Computed values

We ran r2SCAN+rVV10 on AgIn3As2Se2 (space group P-4m2) and found that its mean atomic volume is 27.9 Å^3/atom. When InTlCs₂F₆ (space group #225) is calculated with DFT-r2SCAN, the D_calc is 5.49 g cm⁻³, the energy above the convex hull of competing phases is -8 meV per atom and the cohesive energy (E_coh) is 3.88 eV atom⁻¹. When BaMgSi (space group P4/nmm) is calculated with r2SCAN+rVV10, the specific surface energy of the easiest face in its most favourable termination is 0.40 J/m² and the electron work function for the energetically most favorable surface orientation and termination is 1.71 eV. When Sn₆As₄OS(101) (space group #6) is calculated with DFT-r2SCAN, the surface energy per unit area is 0.30 J/m². When Rh₁₆B₁₆SO₄₇ (space group #1) is calculated with B3LYP, the formation energy from the elements is -1.81 eV atom⁻¹. We ran DFT-r2SCAN on Pt₃Sb(110) (space group #221) and found that its surface energy per unit area is 0.33 J/m². When ThCe₃O₈ (space group #221) is calculated with DFT-HSE06, the theoretical energy gap is 3.30 eV. We ran DFT-r2SCAN on Ni₂LiGe₂(101̄0) (space group #164) (spin-paired calculation) and found that its surface energy per unit area is 1.01 J/m². When CeTi2O6 (space group C2/m) (element: O) is calculated with r2SCAN+U, the O vacancy formation energy E_vac at the surface is 2.76 eV. When interstitial H in ScAlO3 perovskite (space group Pnma) is calculated with SCAN, the change in total magnetic moment of the cell on adding one H atom is 1 Bohr magnetons. We ran r2SCAN+rVV10 on GaRh₄GeAs₂ (space group #1) and found that its G is 38 GPa and its tensile modulus is 102 GPa. When SnTi₃ (space group #225) is calculated with DFT-r2SCAN, the G is 44 GPa and the tensile modulus is 116 GPa. We ran DFT-r2SCAN on WBe₂SrN₄ (space group #159) and found that its theoretical minimum direct energy gap is 3.11 eV. When Ni₄YCaSi₄ (space group #99) is calculated with DFT-r2SCAN, the bulk modulus is 133 GPa. When cobalt monoaluminide (space group #198) is calculated with DFT-r2SCAN, the bulk modulus is 145 GPa. Experiment gives CoAl (Pm-3m) a bulk modulus of 162 GPa. When Ba3SrTe2Se2 (space group R-3m) is calculated with r2SCAN+rVV10, the G is 22 GPa and the tensile modulus is 55 GPa. When HfTi3C4 (space group Pm-3m) is calculated with RPA on RPBE's orbitals, for r2SCAN+rVV10's lowest face, the surface formation energy calculated within the random-phase approximation (RPA) is 2.01 J/m². We ran DFT-r2SCAN on Fe2B (space group Fddd) and found that its formation energy from the elements is -0.24 eV atom⁻¹. In experiments on Fe2B (I4/mcm), the formation enthalpy is -66.9 kJ/mol (at 298 K). When Zr₂MgO₅ (space group #63) is calculated with DFT-HSE06, the theoretical minimum direct energy gap is 6.16 eV. When La₃Sb₂Se₃(110) (space group #129) is calculated with DFT-r2SCAN, the adsorption energy of intact H₂ (r²SCAN) is -0.14 eV. When PrRhS3 (space group Pnma) is calculated with DFT-r2SCAN, the r2SCAN high-frequency relative permittivity is 13.02. We ran DFT-r2SCAN on Bi₇Cs₃O₉Te₃ (space group #173) and found that its formation energy from the elements is -1.17 eV atom⁻¹. We ran DFT-r2SCAN on Be₉C₃N₂ (space group #58) and found that its bulk modulus is 205 GPa. When CaSr₂F₆(0001) (space group #151) is calculated with r2SCAN+rVV10, the surface energy per unit area is 0.53 J/m². When Ga₁₁ZnHf₄ (space group #99) is calculated with DFT-r2SCAN, the net magnetization is 0.00 μ_B/atom. When WCu₂Te₄ (space group #217) is calculated with DFT-r2SCAN, the G is 8 GPa and the tensile modulus is 21 GPa. When ZrTaN (space group P3m1) is calculated with DFT-r2SCAN, the mean atomic volume is 14.7 Å^3/atom. When LiBaAs (space group P-6m2) is calculated with DFT-HSE06, the theoretical minimum direct energy gap is 1.22 eV and the theoretical band gap in the presence of spin-orbit coupling is 1.20 eV. When BiSiAsO₅ (space group #2) is calculated with DFT-r2SCAN, the formation energy from the elements is -1.91 eV atom⁻¹. We ran DD-RSH-CAM with spin-orbit coupling on Li2Ca2MgSn2Te6 (space group R-3m) and found that its theoretical energy gap is 1.28 eV. We ran r2SCAN+D4 on Cu₂BiSbSe₂S₂(105) (space group #31) and found that its surface energy per unit area is 0.43 J/m². When V₈TaSn₂GdO₂₈ (space group #2) is calculated with r2SCANh (remark: the magnetic order is undecided), the largest atomic magnetic moment is 6.87 Bohr magnetons, the magnetization is 0.12 T and the min(E_non-FM) − EFM is 0.0 meV per magnetic atom.